Calculations on trigonal MgBe₂N₂ in P3̄m1, No. 164 (at 3 GPa) with PBEsol+D3(BJ) yield a theoretical minimum direct band gap of 5.227 eV.

With r2SCAN, we obtain for tetragonal ScGaAl₂N₄ in P4̄2m, No. 111 (+3.6% isotropic strain within the (001) plane) a theoretical minimum direct band gap of 3.693 eV.

In experiments on AlP (F-43m) at ambient pressure, the smallest direct gap is 3.62 eV (experimental value from Madelung's handbook). Calculations on zincblende AlP in F4̄3m, No. 216 (at 6 GPa) with GW (G0W0 from LDA) yield a theoretical minimum direct band gap of 4.562 eV.

Calculations on B2AlN3 in I-4m2 with PBEsol yield a theoretical minimum direct band gap of 3.459 eV.